DFT results

HSE06 predicts that HgSbP in R3m has a computed energy gap of 0.0 eV.
TPSSh predicts that rock-salt CaO (uniaxially strained by +1.6% along [110]) has a computed energy gap of 4.6 eV. As measured, unstrained CaO (rocksalt, Fm-3m) has a band gap of 6.9 eV.
LDA gives the Pt-Ag-Ga compound Pt₂AgGa₂ in P-3m1 a computed energy gap of 0.0 eV.
SCAN+rVV10 predicts that MnGe2SeTe2 in P3m1 (remark: not the ground state) has a computed energy gap of 0.0 eV.
r2SCAN predicts that α-CuGaO₂ (uniaxially strained by +0.8% along [0001]) has a computed energy gap of 1.2 eV. Measurements on unstrained CuGaO2 (R-3m) find a band gap of 2.55 eV (powder, optical absorption).
WC predicts that Mg₃Cd₃Se₂Te₄ in P3m1 has a computed energy gap of 0.8 eV.
LDA predicts that cesium tin lead antimonide (Cs₄Sn₃PbSb₄) in P3m1 ((10-10) biaxial strain, ε_∥ = -2.4%, ε_⊥ = 0) has a computed energy gap of 0.4 eV.
HSE06 predicts that Lu₂CS in P6₃/mmc (remark: doubtful) has a computed energy gap of 0.6 eV.
r2SCAN predicts that SbGa₃N₃As in P3m1 has a computed energy gap of 0.0 eV.
HSE06 gives rhodium tantalum oxide (RhTaO₄) in Cmmm (remark: doubtful) a computed energy gap of 1.3 eV.
DD-RSH-CAM+SOC predicts that CaHfN2 in R-3m has a computed energy gap of 1.6 eV.
GLLB-SC gives Li3TeH in Pm-3m a computed energy gap of 4.9 eV.
GW (G₀W₀@HSE06) predicts that GaAl₂As₂Bi in Cm has a computed energy gap of 1.2 eV.
r2SCAN predicts that Pb₅ZnS₃Se₃ in R3 has a computed energy gap of 1.0 eV.
DD-r2SCANH gives MgGeZn₂S₄ in Pmm2 a computed energy gap of 2.7 eV.
HSE06 gives calcium aluminum telluride (Ca₃Al₂Te₆) in R3 a computed energy gap of 1.5 eV.